DFT results

HgMgSeTe (R3m) / Boltzmann equation in r2SCAN+rVV10 / proportion of κL due to wave-like phonon tunnelling at room temperature (Boltzmann equation, r2SCAN) 5.63 % / ratio of largest to smallest principal lattice thermal conductivity at room temperature from the phonon Boltzmann equation at the r²SCAN level 2.13 / r2SCAN BTE phonon thermal conductivity κph in the direction of poorest heat conduction at room temperature 0.91 W/mK / mean relative spectral width of the phonon modes at room temperature from Boltzmann transport theory at the r²SCAN level 6.91 % / BTE-calculated mean phonon thermal conductivity κph at room temperature using the r²SCAN functional 1.59 W/mK
double perovskite Ca2O6SbSc / Boltzmann equation in r2SCAN / proportion of κL due to wave-like phonon tunnelling at room temperature (Boltzmann equation, r2SCAN) 7.75 % / ratio of largest to smallest principal lattice thermal conductivity at room temperature from the phonon Boltzmann equation at the r²SCAN level 1.11 / r2SCAN BTE phonon thermal conductivity κph in the direction of poorest heat conduction at room temperature 6.68 W/mK / average frequency-normalised phonon broadening at room temperature at the r2SCAN level 1.8 % / orientationally averaged κ_lat at room temperature from r2SCAN 6.93 W/mK
Ag2In2Se6Si (Cc) / Boltzmann equation in r2SCAN+rVV10 / proportion of κL due to wave-like phonon tunnelling at room temperature (Boltzmann equation, r2SCAN) 21.68 % / ratio of largest to smallest principal lattice thermal conductivity at room temperature from the phonon Boltzmann equation at the r²SCAN level 1.39 / r2SCAN BTE phonon thermal conductivity κph in the direction of poorest heat conduction at room temperature 0.49 W/mK / mean relative spectral width of the phonon modes at room temperature from Boltzmann transport theory at the r²SCAN level 5.16 % / BTE-calculated mean phonon thermal conductivity κph at room temperature using the r²SCAN functional 0.59 W/mK
ZnSc2S4 (Fd-3m) / Boltzmann equation in r2SCAN / proportion of κL due to wave-like phonon tunnelling at room temperature (Boltzmann equation, r2SCAN) 3.75 % / ratio of largest to smallest principal lattice thermal conductivity at room temperature from the phonon Boltzmann equation at the r²SCAN level 1.00 / r2SCAN phonon thermal conductivity κph in the direction of poorest heat conduction at room temperature 9.00 W/mK / mean relative spectral width of the phonon modes at room temperature from Boltzmann transport theory at the r²SCAN level 1.52 % / BTE-calculated mean phonon thermal conductivity κph at room temperature using the r²SCAN functional 9.05 W/mK
tetragonal strontium magnesium tungstate / Boltzmann equation in r2SCAN / proportion of κL due to wave-like phonon tunnelling at room temperature (Boltzmann equation, r2SCAN) 15.61 % / ratio of largest to smallest principal lattice thermal conductivity at room temperature from the phonon Boltzmann equation at the r²SCAN level 1.22 / r2SCAN phonon thermal conductivity κph in the direction of poorest heat conduction at room temperature 2.54 W/mK / mean relative spectral width of the phonon modes at room temperature from Boltzmann transport theory at the r²SCAN level 3.62 % / BTE-calculated mean phonon thermal conductivity κph at room temperature using the r²SCAN functional 2.73 W/mK
radium yttrium fluoride RaY2F8 (C2/m) / Boltzmann equation in r2SCAN / proportion of κL due to wave-like phonon tunnelling at room temperature (Boltzmann equation, r2SCAN) 13.00 % / ratio of largest to smallest principal lattice thermal conductivity at room temperature from the phonon Boltzmann equation at the r²SCAN level 1.40 / r2SCAN BTE phonon thermal conductivity κph in the direction of poorest heat conduction at room temperature 2.45 W/mK / mean relative spectral width of the phonon modes at room temperature from Boltzmann transport theory at the r²SCAN level 3.10 % / orientationally averaged κ_lat at room temperature from r2SCAN 2.89 W/mK
BaTa2O3(PO4)2 (R-3c) / Boltzmann equation in r2SCAN / proportion of κL due to wave-like phonon tunnelling at room temperature (Boltzmann equation, r2SCAN) 21.39 % / κph anisotropy (most conductive over least conductive direction) at room temperature in r2SCAN 1.59 / r2SCAN phonon thermal conductivity κph in the direction of poorest heat conduction at room temperature 1.29 W/mK / average frequency-normalised phonon broadening at room temperature at the r2SCAN level 3.1 % / BTE-calculated mean phonon thermal conductivity κph at room temperature using the r²SCAN functional 1.80 W/mK
pyrite-type MgSe2 (Pa-3) / Boltzmann equation in r2SCAN+rVV10 / proportion of κL due to wave-like phonon tunnelling at room temperature (Boltzmann equation, r2SCAN) 1.83 % / ratio of largest to smallest principal lattice thermal conductivity at room temperature from the phonon Boltzmann equation at the r²SCAN level 1.00 / r2SCAN BTE phonon thermal conductivity κph in the direction of poorest heat conduction at room temperature 7.39 W/mK / mean relative spectral width of the phonon modes at room temperature from Boltzmann transport theory at the r²SCAN level 1.12 % / BTE-calculated mean phonon thermal conductivity κph at room temperature using the r²SCAN functional 7.39 W/mK
magnesium iridium oxide Mg3IrO6 (R-3) / Boltzmann equation in r2SCAN / proportion of κL due to wave-like phonon tunnelling at room temperature (Boltzmann equation, r2SCAN) 11.26 % / average frequency-normalised phonon broadening at room temperature at the r2SCAN level 2.5 %
cadmium platinum oxide Cd6PtO8 (Fm-3m) / Boltzmann equation in r2SCAN / proportion of κL due to wave-like phonon tunnelling at room temperature (Boltzmann equation, r2SCAN) 7.03 % / ratio of largest to smallest principal lattice thermal conductivity at room temperature from the phonon Boltzmann equation at the r²SCAN level 1.00 / r2SCAN phonon thermal conductivity κph in the direction of poorest heat conduction at room temperature 5.25 W/mK / mean relative spectral width of the phonon modes at room temperature from Boltzmann transport theory at the r²SCAN level 3.88 % / BTE-calculated mean phonon thermal conductivity κph at room temperature using the r²SCAN functional 5.25 W/mK
CaO5Si2 (P-1) / Boltzmann equation in r2SCAN / proportion of κL due to wave-like phonon tunnelling at room temperature (Boltzmann equation, r2SCAN) 10.90 % / ratio of largest to smallest principal lattice thermal conductivity at room temperature from the phonon Boltzmann equation at the r²SCAN level 2.10 / r2SCAN BTE phonon thermal conductivity κph in the direction of poorest heat conduction at room temperature 4.20 W/mK / mean relative spectral width of the phonon modes at room temperature from Boltzmann transport theory at the r²SCAN level 1.31 % / orientationally averaged κ_lat at room temperature from r2SCAN 6.72 W/mK
barium uranium oxide Ba2UO5 (C2/c) / Boltzmann equation in r2SCAN / proportion of κL due to wave-like phonon tunnelling at room temperature (Boltzmann equation, r2SCAN) 8.30 % / ratio of largest to smallest principal lattice thermal conductivity at room temperature from the phonon Boltzmann equation at the r²SCAN level 1.25 / r2SCAN BTE phonon thermal conductivity κph in the direction of poorest heat conduction at room temperature 3.27 W/mK / mean relative spectral width of the phonon modes at room temperature from Boltzmann transport theory at the r²SCAN level 2.95 % / orientationally averaged κ_lat at room temperature from r2SCAN 3.61 W/mK
HfTe4 (P4/mcc) / Boltzmann equation in r2SCAN+rVV10 / proportion of κL due to wave-like phonon tunnelling at room temperature (Boltzmann equation, r2SCAN) 2.00 % / mean relative spectral width of the phonon modes at room temperature from Boltzmann transport theory at the r²SCAN level 1.10 %
OPrSbZn (P4/nmm) / Boltzmann equation in r2SCAN+rVV10 / proportion of κL due to wave-like phonon tunnelling at room temperature (Boltzmann equation, r2SCAN) 3.20 % / ratio of largest to smallest principal lattice thermal conductivity at room temperature from the phonon Boltzmann equation at the r²SCAN level 2.21 / r2SCAN BTE phonon thermal conductivity κph in the direction of poorest heat conduction at room temperature 2.14 W/mK / mean relative spectral width of the phonon modes at room temperature from Boltzmann transport theory at the r²SCAN level 2.19 % / direction-averaged lattice thermal conductivity κL at room temperature from dispersion-corrected r2SCAN 3.87 W/mK
Ga4GeSb2Te (I-42m) / Boltzmann equation in r2SCAN+rVV10 / proportion of κL due to wave-like phonon tunnelling at room temperature (Boltzmann equation, r2SCAN) 0.79 % / ratio of largest to smallest principal lattice thermal conductivity at room temperature from the phonon Boltzmann equation at the r²SCAN level 1.14 / r2SCAN BTE phonon thermal conductivity κph in the direction of poorest heat conduction at room temperature 12.29 W/mK / mean relative spectral width of the phonon modes at room temperature from Boltzmann transport theory at the r²SCAN level 0.76 % / BTE-calculated mean phonon thermal conductivity κph at room temperature using the r²SCAN functional 13.43 W/mK
Cu2S2SiTe2Zn (C2) / Boltzmann equation in r2SCAN / proportion of κL due to wave-like phonon tunnelling at room temperature (Boltzmann equation, r2SCAN) 1.32 % / ratio of largest to smallest principal lattice thermal conductivity at room temperature from the phonon Boltzmann equation at the r²SCAN level 1.05 / r2SCAN BTE phonon thermal conductivity κph in the direction of poorest heat conduction at room temperature 5.79 W/mK / mean relative spectral width of the phonon modes at room temperature from Boltzmann transport theory at the r²SCAN level 2.41 % / BTE-calculated mean phonon thermal conductivity κph at room temperature using the r²SCAN functional 5.93 W/mK
SrIn2N2 (R-3m) / Boltzmann equation in r2SCAN / proportion of κL due to wave-like phonon tunnelling at room temperature (Boltzmann equation, r2SCAN) 1.02 % / ratio of largest to smallest principal lattice thermal conductivity at room temperature from the phonon Boltzmann equation at the r²SCAN level 1.31 / r2SCAN BTE phonon thermal conductivity κph in the direction of poorest heat conduction at room temperature 12.77 W/mK / mean relative spectral width of the phonon modes at room temperature from Boltzmann transport theory at the r²SCAN level 1.75 % / BTE-calculated mean phonon thermal conductivity κph at room temperature using the r²SCAN functional 15.41 W/mK
CSY2 (R-3m) / Boltzmann equation in r2SCAN / proportion of κL due to wave-like phonon tunnelling at room temperature (Boltzmann equation, r2SCAN) 1.00 % / ratio of largest to smallest principal lattice thermal conductivity at room temperature from the phonon Boltzmann equation at the r²SCAN level 1.33 / r2SCAN BTE phonon thermal conductivity κph in the direction of poorest heat conduction at room temperature 9.97 W/mK / mean relative spectral width of the phonon modes at room temperature from Boltzmann transport theory at the r²SCAN level 1.45 % / orientationally averaged κ_lat at room temperature from r2SCAN 12.2 W/mK
AgAlSTe (Cc) / Boltzmann equation in r2SCAN+rVV10 / proportion of κL due to wave-like phonon tunnelling at room temperature (Boltzmann equation, r2SCAN) 7.98 % / ratio of largest to smallest principal lattice thermal conductivity at room temperature from the phonon Boltzmann equation at the r²SCAN level 1.48 / r2SCAN BTE phonon thermal conductivity κph in the direction of poorest heat conduction at room temperature 0.88 W/mK / mean relative spectral width of the phonon modes at room temperature from Boltzmann transport theory at the r²SCAN level 3.32 % / direction-averaged lattice thermal conductivity κL at room temperature from dispersion-corrected r2SCAN 1.07 W/mK
barium calcium aluminum fluoride BaCaAlF7 (P2/c) / Boltzmann equation in r2SCAN / proportion of κL due to wave-like phonon tunnelling at room temperature (Boltzmann equation, r2SCAN) 27.00 % / ratio of largest to smallest principal lattice thermal conductivity at room temperature from the phonon Boltzmann equation at the r²SCAN level 1.20 / r2SCAN BTE phonon thermal conductivity κph in the direction of poorest heat conduction at room temperature 1.36 W/mK / average frequency-normalised phonon broadening at room temperature at the r2SCAN level 3.6 % / orientationally averaged κ_lat at room temperature from r2SCAN 1.5 W/mK
wurtzite cadmium(II) selenide (P63mc) / Boltzmann equation in r2SCAN+rVV10 / proportion of κL due to wave-like phonon tunnelling at room temperature (Boltzmann equation, r2SCAN) 1.18 % / ratio of largest to smallest principal lattice thermal conductivity at room temperature from the phonon Boltzmann equation at the r²SCAN level 1.09 / r2SCAN BTE phonon thermal conductivity κph in the direction of poorest heat conduction at room temperature 5.12 W/mK / mean relative spectral width of the phonon modes at room temperature from Boltzmann transport theory at the r²SCAN level 2.71 % / BTE-calculated mean phonon thermal conductivity κph at room temperature using the r²SCAN functional 5.28 W/mK / average κ_lat (r2SCAN+vdW, 300 K, grain size 20 nm) 1.68 W/mK [expt.: thermal conductivity = 6.2 W/(m K) (wurtzite, single crystal)]
pyroxene-type BiGaO3 / Boltzmann equation in r2SCAN / proportion of κL due to wave-like phonon tunnelling at room temperature (Boltzmann equation, r2SCAN) 15.50 % / ratio of largest to smallest principal lattice thermal conductivity at room temperature from the phonon Boltzmann equation at the r²SCAN level 2.13 / r2SCAN BTE phonon thermal conductivity κph in the direction of poorest heat conduction at room temperature 1.88 W/mK / mean relative spectral width of the phonon modes at room temperature from Boltzmann transport theory at the r²SCAN level 2.81 % / BTE-calculated mean phonon thermal conductivity κph at room temperature using the r²SCAN functional 2.98 W/mK
berndtite (tin(IV) sulfide) (P-3m1) / Boltzmann equation in r2SCAN+rVV10 / proportion of κL due to wave-like phonon tunnelling at room temperature (Boltzmann equation, r2SCAN) 0.75 % / ratio of largest to smallest principal lattice thermal conductivity at room temperature from the phonon Boltzmann equation at the r²SCAN level 6.95 / κ_lat along the lowest-conductivity axis (T = 300 K, r2SCAN+rVV10) 2.324 W/mK / mean relative phonon linewidth at room temperature (dispersion-corrected r2SCAN) 1.9 % / BTE-calculated mean phonon thermal conductivity κph at room temperature using the r²SCAN functional 11.54 W/mK [expt.: SnS2 (P-3m1): thermal conductivity = 3.45 W/(m K) (nanostructure, 16 nm, in the basal plane, 295 K, microfabricated thermoelectric measurement platform)]
NaCuSe2 (Pnnm) / Boltzmann equation in r2SCAN+rVV10 / proportion of κL due to wave-like phonon tunnelling at room temperature (Boltzmann equation, r2SCAN) 3.49 % / ratio of largest to smallest principal lattice thermal conductivity at room temperature from the phonon Boltzmann equation at the r²SCAN level 5.77 / r2SCAN BTE phonon thermal conductivity κph in the direction of poorest heat conduction at room temperature 1.29 W/mK / mean relative spectral width of the phonon modes at room temperature from Boltzmann transport theory at the r²SCAN level 2.98 % / BTE-calculated mean phonon thermal conductivity κph at room temperature using the r²SCAN functional 3.52 W/mK